DFT results

MACE-MPA-0 (machine-learned potential) run on TiZr3SiGe (P-6m2) finished: elastic constant C44 = 59.02 GPa, Poisson's ratio (Hill average) = 0.321, longitudinal speed of sound in a polycrystal = 5.641 km/s, transverse speed of sound in a polycrystal = 2.899 km/s, elastic Debye temperature = 367.6 K
PBEsol run on rhombohedral TiWCo9Cu (R3m), -0.75% uniaxial strain along [1-100] finished: mean transverse strain = 0.236 %
r2SCAN+D4 run on tetragonal Cs2UO4 (I4/mmm) finished: lowest optical phonon at the zone centre (negative if imaginary) = 68.24 cm⁻¹, mean electronic relative permittivity = 3.828, long-wavelength refractive index (mean over directions) = 1.956, birefringence (extraordinary less ordinary index) = -0.199
Stillinger-Weber (force field) run on rhombohedral Cd5Zn3Se6Te2 (R3m) finished: shear modulus (Hill average) = 26.28 GPa, Young's modulus (Hill average) = 68.16 GPa, elastic constant C11 = 97.01 GPa, elastic constant C12 = 39.88 GPa, elastic constant C13 = 34.28 GPa, elastic constant C33 = 92.76 GPa
HSE06 run on cubic NbCo2Pb (Fm-3m) (remark: doubtful: it includes the strain energy of another functional's geometry) finished: energy of formation = 0.1 eV/atom
CHGNet 0.3.0 (machine-learned potential) run on trigonal GeSi5 (P-3m1), +2% uniaxial strain along [0001] finished: lowest optical phonon at the zone centre (negative if imaginary) = 33.01 cm⁻¹
PBEsol run on Cd3SnSe3Te (Amm2) finished: elastic Debye temperature = 228.8 K
r2SCAN run on monoclinic AlVNb2O8 (Cm), spins ferromagnetic finished: net moment = 0.2 μB/atom
PET-MAD-S 1.6 (machine-learned potential) run on orthorhombic AgAu4SbSn2 (Pmm2) (remark: doubtful: it relaxed to a cell whose proportions differ from the given one's by over 8%; without LO-TO splitting) finished: top optical phonon = 145 cm-1
LDA run on beta-MnO2 finished: net moment = 0.0 μB/atom
AM05 run on HfZrTaS6, sheet (remark: doubtful) finished: work function = 5.3 eV
LDA (VWN) run on tetragonal CrRh2Pb (I4/mmm), -1% biaxial strain in the (001) plane finished: density of states within about 0.4 eV of the Fermi level = 0.673 states/eV per atom, largest spin moment on one atom = 2.788 μB
OFR2 run on hexagonal U2Co3Si (P6_3/mmc) finished: net moment = 0.1 μB/atom
PBEsol+DMFT run on tetragonal FeRh2In (P4/mmm), P4/mmm order with 33% unlike pairs finished: largest lasting moment of a d shell in the paramagnet = 2.979 μB, largest instantaneous moment of a d shell = 3.108 μB
SevenNet-0 (machine-learned potential) run on trigonal Ag2TiN2 (P-3m1) finished: elastic constant C11 = 205.2 GPa, elastic constant C12 = 97.09 GPa, elastic constant C13 = 82.51 GPa, elastic constant C33 = 204.5 GPa, elastic constant C44 = -18.66 GPa
PBEsol run on orthorhombic Mg2HgSSe2 (Cmc2_1) finished: hole mass (harmonic mean over directions) = 0.417 m_e
r2SCAN run on orthorhombic Sc5BiSe4 (Immm), +0.5% biaxial strain in the (001) plane finished: volume = 22 Å³/atom
PET-OMAD-S (machine-learned potential) run on La2CuO4 (Cmce), +2% biaxial strain in the (001) plane (remark: doubtful: it relaxed to a cell whose proportions differ from the given one's by over 8%) finished: volume = 14 Å³/atom; vs measured: unstrained La2CuO4 (Cmce): volume = 13.63 Å³/atom (diffraction)
MACE-MPA-0 (machine-learned potential) run on monoclinic RuCu4Al5 (C2/m) (remark: without LO-TO splitting) finished: top optical phonon = 360 cm-1
MACE-MPA-0 (machine-learned potential) run on rhombohedral LuZn2SbO6 (R3) finished: elastic constant C44 = 69.73 GPa, Poisson's ratio (Hill average) = 0.112, longitudinal speed of sound in a polycrystal = 4.495 km/s, transverse speed of sound in a polycrystal = 2.972 km/s, elastic Debye temperature = 421.6 K
r2SCAN run on monoclinic Zn4PbGeO8 (C2/m) (remark: doubtful) finished: hole mass (harmonic mean over directions) = 1.704 m_e
r2SCAN run on tetragonal Na5CoSeO2 (P4/mmm) finished: volume = 19 Å³/atom
M06-SX run on rhombohedral BaMnS2O8 (R-3) finished: net moment = 0.4 μB/atom
r2SCAN+D3(BJ) run on orthorhombic WTiMo2S8 (Imm2), +2.4% uniaxial strain along [001] finished: volume = 18 Å³/atom